1. fcc silver: EAM (force field) longitudinal speed of sound in a polycrystal 3.707 km/s, transverse speed of sound in a polycrystal 1.688 km/s, elastic Debye temperature 219.9 K [measured: longitudinal speed of sound 3.65 km/s (isotropic), transverse speed of sound 1.656 km/s (298 K, quasi-isotropic), Debye temperature 226 K (fcc, calorimetric, low-temperature limit)]
2. cubic strontium disilicide (space group P4_332): PET-OMat-S (machine-learned potential) longitudinal speed of sound in a polycrystal 5.396 km/s, transverse speed of sound in a polycrystal 2.977 km/s, elastic Debye temperature 344.7 K [measured: Debye temperature 380 K (polycrystal, from elastic constants, quoted from Hashimoto et al.)]
3. cubic Ga3 N4 Ti1 (space group Pm-3m): GFN1-xTB (tight binding) longitudinal speed of sound in a polycrystal 5.798 km/s, transverse speed of sound in a polycrystal 3.412 km/s, elastic Debye temperature 523.4 K
4. cubic zinc selenide (space group Fm-3m): r2SCAN+D3(BJ) longitudinal speed of sound in a polycrystal 4.705 km/s, transverse speed of sound in a polycrystal 2.608 km/s, elastic Debye temperature 327.6 K [measured: ZnSe (F-43m): longitudinal speed of sound 4.37 km/s, transverse speed of sound 2.46 km/s, Debye temperature 271 K]
5. SnOS (space group P213): DFT (PBE) longitudinal speed of sound in a polycrystal 4.387 km/s, transverse speed of sound in a polycrystal 1.451 km/s, elastic Debye temperature 193.8 K
6. Rh2P (space group Fm-3m), on the lattice of Rh2As: MACE-MPA-0 (machine-learned potential) longitudinal speed of sound in a polycrystal 5.241 km/s, transverse speed of sound in a polycrystal 2.818 km/s, elastic Debye temperature 375.4 K
7. FeSi (space group P213), on the lattice of RuSi: MACE-MPA-0 (machine-learned potential) longitudinal speed of sound in a polycrystal 4.949 km/s, transverse speed of sound in a polycrystal 3.585 km/s, elastic Debye temperature 488.3 K [measured: unstrained FeSi (P213): Debye temperature 680 K (single crystal, from elastic constants, from measured low-temperature elastic constants)]
8. MoOs2Al (space group Fm-3m): MACE-MPA-0 (machine-learned potential) longitudinal speed of sound in a polycrystal 5.731 km/s, transverse speed of sound in a polycrystal 2.467 km/s, elastic Debye temperature 342.6 K
9. hexagonal ordered Sn0.5Ge0.5 (space group P6_3/mmc): r2SCAN meta-GGA longitudinal speed of sound in a polycrystal 3.529 km/s, transverse speed of sound in a polycrystal 1.670 km/s, elastic Debye temperature 193.3 K
10. zinc-blende Si0.5Ge0.5 (space group F-43m): optB88-vdW longitudinal speed of sound in a polycrystal 6.243 km/s, transverse speed of sound in a polycrystal 3.875 km/s, elastic Debye temperature 453.1 K
11. cubic Co1 Ni6 Pt1 (space group Fm-3m): EAM (force field) longitudinal speed of sound in a polycrystal 5.150 km/s, transverse speed of sound in a polycrystal 2.595 km/s, elastic Debye temperature 388.0 K
12. face-centered cubic iridium: GFN1-xTB (tight binding) longitudinal speed of sound in a polycrystal 4.133 km/s, transverse speed of sound in a polycrystal 2.286 km/s, elastic Debye temperature 305.8 K [measured: longitudinal speed of sound 5.38 km/s (298 K), transverse speed of sound 3.145 km/s (298 K, quasi-isotropic), Debye temperature 420 K (calorimetric, limit T to 0 K)]